epsilon-FeO(OH) (Pmn21): theory against experiment

Bulk modulus
- calculated, DFT-r2SCAN: 137 GPa
- calculated, r²SCAN+rVV10: 145 GPa
- calculated, r²SCAN+U: 145 GPa
- expt.: 135 GPa (synchrotron X-ray diffraction)

Thermal expansion at 300 K
- calculated, a learned potential, quasi-harmonic to first order, on a structure that the potential relaxed and DFT didn't: 8.9 10⁻⁶/K
- calculated, r²SCAN+rVV10, quasi-harmonic to first order: 9.4 10⁻⁶/K
- calculated, r²SCAN+rVV10, fully quasi-harmonic: 9.8 10⁻⁶/K
- expt.: 8.7 10⁻⁶/K (give or take 2.3, at 300 K, by x-ray diffraction under pressure)

Volume
- calculated, DFT-HSE06: 8.3 Å³/atom
- calculated, SevenNet-l3i5 (machine-learned potential): 8.636 Å³/atom
- calculated, SevenNet-0 (machine-learned potential): 8.607 Å³/atom
- calculated, r²SCAN+U: 8.33 Å³/atom
- calculated, r²SCAN+U+rVV10: 8.23 Å³/atom
- calculated, DFT-PBE: 8.43 Å³/atom
- calculated, r²SCAN+rVV10: 8.15 Å³/atom
- calculated, DFT-r2SCAN: 8.27 Å³/atom
- expt.: 8.19 Å³/atom (diffraction)